DFT results

compound & symmetry & case & method & result & measured \\
\hline
O3-type NaCrS$_{2}$ & - & biaxial ε$_{∥}$ = -3%, (0001) plane & MACE-MPA-0 (machine-learned potential) & cell volume per atom 18 Å^3/atom & unstrained NaCrS2 (R-3m): volume 17.77 Å³/atom (300 K, diffraction) \\
ZrGeO$_{4}$ & P4/nbm, tetragonal & - & DFT (PBEsol) & calculated minimum vertical band gap 3.596 eV & - \\
SiGe & P-3m1, trigonal & - & GFN1-xTB (tight binding) & Hill shear modulus 38.49 GPa; Hill Young's modulus E$_{H}$ 99.20 GPa; elastic modulus C$_{11}$ 137.9 GPa; elastic modulus C$_{12}$ 55.14 GPa; elastic modulus C$_{13}$ 40.92 GPa; elastic modulus C$_{33}$ 153.8 GPa & - \\
La$_{2}$GeBr$_{2}$ & - & freestanding sheet, +2.4% in-plane biaxial strain & DFT (PBEsol) & total energy per atom referenced to zero strain 8.322 meV/atom; avg. in-plane σ$_{2D}$ (tension > 0) 1.673 N/m & - \\
beta-Si3N4 & P63/m & - & RPBE & calculated band gap E$_{g}$ 4.4 eV & Si3N4 (amorphous): band gap 5.0 eV (298 K) \\
Ga$_{5}$P$_{2}$As$_{2}$Sb & I-4m2, tetragonal & - & MACE-MPA-0 (machine-learned potential) & lowest zone-center optical phonon frequency (negative if imaginary) 55.31 cm⁻¹ & - \\
IrSi & Pm-3m, cubic & - & DFT (PBE) & cell volume per atom 14 Å^3/atom & IrSi (Pnma): volume 13.99 Å³/atom (diffraction) \\
In$_{2}$ClI & Amm2, orthorhombic & - & DFT-LDA & heat of formation -0.8 eV per atom & - \\
4H-SiC & - & biaxial ε$_{∥}$ = +1.5%, (0001) plane & DFT (PBEsol) & static ε$_{r}$ 11 & unstrained SiC (4H, P63mc): static permittivity 9.7 (300 K) \\
CO$_{2}$ & P6$_{2}$22, hexagonal & - & DFT (PBEsol) & calculated minimum vertical band gap 6.288 eV & - \\
NaGaSi$_{2}$O$_{6}$ & C2/c, monoclinic & +1.5% [010] uniaxial strain & PET-OMat-S+D3(BJ) (machine-learned potential) & cell volume per atom 11 Å^3/atom & unstrained NaGaSi2O6 (C2/c): volume 10.44 Å³/atom (diffraction) \\
Pb3Ti2SnO9 & Pm & +0.75% biaxial strain in the (001) plane & DFT (PBEsol) & directionally averaged hole effective mass (harmonic mean) 0.579 m_e; total energy per atom referenced to zero strain 0.885 meV/atom; average in-plane normal stress (+ tensile, − compressive) 1.715 GPa & - \\